DFT results

Compound & Symmetry & System & Theory & Remark & Result & experiment \\
\hline
Ba4GeAs4 & P-43n & - & r2SCAN+rVV10 & - & shear modulus 22 GPa; Young's modulus 56 GPa & - \\
FeIr₄Al₅ & P4/mmm & - & DFT-r2SCAN & - & magnetic moment 0.00 μB per atom & - \\
AgCdAlTe₃ & Cm & - & DFT-HSE06 & - & calculated least direct gap 1.29 eV & - \\
Fe4CoSi & P4/mmm & (102) surface & DFT-r2SCAN & - & work function 4.41 eV & - \\
Fe2P-type Pt₂Ge & P6̄2m & - & DFT-r2SCAN & - & shear modulus 36 GPa; Young's modulus 101 GPa & - \\
CdAl₄Sb₄S & R3m & - & Boltzmann equation in r2SCAN & - & share of the lattice thermal conductivity that is tunnelling between modes at 300 K by the Boltzmann equation in r2SCAN 0.47 %; ratio of the best direction's lattice thermal conductivity to the worst's at 300 K by the Boltzmann equation in r2SCAN 1.96; lattice thermal conductivity in its worst direction at 300 K by the Boltzmann equation in r2SCAN 7.54 W/(m K); mean width of the phonons, as a share of their frequency, at 300 K by the Boltzmann equation in r2SCAN 0.68 %; mean lattice thermal conductivity in r2SCAN at 300 K 12.36 W/(m K) & - \\
Zn2GeS4 & I-42m & - & B3LYP & without LO-TO splitting & highest zone-center phonon 379 cm⁻¹ & - \\
In₄GeS₄ & Pa3̄ & - & r2SCAN+rVV10 & - & lattice thermal conductivity along a at 300 K by the Boltzmann equation in r2SCAN 3.90 W/(m K); lattice thermal conductivity along b at 300 K by the Boltzmann equation in r2SCAN 3.90 W/(m K); lattice thermal conductivity along c at 300 K by the Boltzmann equation in r2SCAN 3.90 W/(m K); free path beyond which half of the heat is carried at 300 K by the Boltzmann equation in r2SCAN 221.2 nm; mean lattice thermal conductivity with one isotope of each element at 300 K by the Boltzmann equation in r2SCAN 3.91 W/(m K); share of the heat-carrying phonons' scattering that is by four-phonon collisions at 300 K by the Boltzmann equation in r2SCAN 6.3 % & - \\
CaSnO3 & R-3 & - & DFT-HSE06 & - & calculated band gap 4.85 eV & band gap 4.4 eV (powder, optical absorption) \\
ordered Zr₀.₂₅Ti₀.₇₅N & Cmmm & - & DFT-PBEsol & - & bulk modulus 288 GPa & - \\
InAl₂N₃ & Cmc2₁ & - & PBEsol, for one domain at 0 K & - & size of the longitudinal piezoelectric coefficient d along c 6.6 pC/N & - \\
Sb2AsS2 & C2/m & - & r2SCAN+rVV10 with the gap of HSE06, with independent particles & - & film's extinction coefficient k at 193 nm 2.43; film's refractive index n at 193 nm 1.27 & - \\